First-principles data

Calculations on MnRh2H (Pnma) with r2SCAN meta-GGA yield a mean atomic volume of 11.0 A^3/atom.
With r²SCAN+U, we obtain for lithium iron molybdenum oxide (Li₂Fe₂MoO₅) (P2₁, No. 4) a mean atomic volume of 9.8 A^3/atom.
Calculations on mercury manganese vanadium oxide (HgMnV₂O₆) (I4₁/amd, No. 141) with r²SCAN+U yield a mean atomic volume of 21.8 A^3/atom.
Calculations on IrSbTe (Pca2₁, No. 29) with DFT (PBE) yield a mean atomic volume of 22.7 A^3/atom.
With r²SCAN+rVV10, we obtain for NaVF3 (Fddd) a mean atomic volume of 12.9 A^3/atom.
With r²SCAN+rVV10, we obtain for potassium niobium rhodium phosphide (K₂NbRhP₂) (Ibam, No. 72) a mean atomic volume of 22.4 A^3/atom.
Calculations on Pt₂Si (diplatinum silicide) (I4/mmm, No. 139) with DFT (PBE) yield a mean atomic volume of 15.8 A^3/atom. In the lab, it shows a volume of 15.49 Å³/atom (diffraction).
Calculations on GdRh2GeSi (I4mm) with DFT (PBE) yield a mean atomic volume of 17.3 A^3/atom.